Computed values

Q: What does QSGW with the vertex give for double perovskite Ba$_2$NbO$_6$Sc [Fm-3m]?
A: The vertex-corrected QSGW band gap is 5.21 eV and the minimum direct band gap from QSGW with vertex corrections is 5.21 eV.

Task: estimate the QSGW with the vertex result for KAgZrS3 [P21/m].
Answer: vertex-corrected QSGW band gap 2.06 eV and minimum direct band gap from QSGW with vertex corrections 2.15 eV

Task: estimate the QSGW with the vertex result for BiCa$_2$O$_6$Y [R3].
Answer: vertex-corrected QSGW band gap 4.86 eV and minimum direct band gap from QSGW with vertex corrections 5.04 eV

Task: estimate the QSGW with the vertex result for Ca$_2$NO$_3$P [Pnma].
Answer: vertex-corrected QSGW band gap 7.49 eV and minimum direct band gap from QSGW with vertex corrections 7.49 eV

Task: estimate the QSGW with the vertex result for ordered MgGeAs$_{1.5}$P$_{0.5}$ [C2].
Answer: vertex-corrected QSGW band gap 2.02 eV and minimum direct band gap from QSGW with vertex corrections 2.02 eV

Task: estimate the QSGW with the vertex result for Ga2GeSe [I-42d].
Answer: vertex-corrected QSGW band gap 1.34 eV and minimum direct band gap from QSGW with vertex corrections 1.34 eV

Q: What does QSGW with the vertex give for beta-tin monosulfide [Cmcm]?
A: The vertex-corrected QSGW band gap is 0.78 eV and the minimum direct band gap from QSGW with vertex corrections is 1.18 eV.
In the lab, SnS (orthorhombic (GeS-type, Pnma)) shows a band gap of 1.16 eV (single crystal, 20 K, x-polarised optical absorption). In the lab, SnS (orthorhombic layered, Pnma) shows a smallest direct gap of 1.33 eV (single crystal, 300 K, spectroscopic ellipsometry).

Task: estimate the QSGW with the vertex result for GaGeSe [R-3m].
Answer: vertex-corrected QSGW band gap 1.40 eV and minimum direct band gap from QSGW with vertex corrections 1.40 eV

Q: What does QSGW with the vertex give for BeSnP2 [I-42d]?
A: The vertex-corrected QSGW band gap is 1.89 eV and the minimum direct band gap from QSGW with vertex corrections is 1.98 eV.

Q: What does QSGW with the vertex give for CuGaTe$_4$Zn$_2$ [I-42m]?
A: The vertex-corrected QSGW band gap is 2.01 eV and the minimum direct band gap from QSGW with vertex corrections is 2.01 eV.

Q: What does QSGW with the vertex give for double perovskite Sr2AlTaO6 [Fm-3m]?
A: The vertex-corrected QSGW band gap is 6.65 eV and the minimum direct band gap from QSGW with vertex corrections is 6.65 eV.

Q: What does QSGW with the vertex give for iridarsenite (iridium diarsenide)?
A: The vertex-corrected QSGW band gap is 1.12 eV and the minimum direct band gap from QSGW with vertex corrections is 1.29 eV.
In the lab, IrAs2 (P21/c) shows an optical gap of 1.0 eV (300 K, direct, approximate).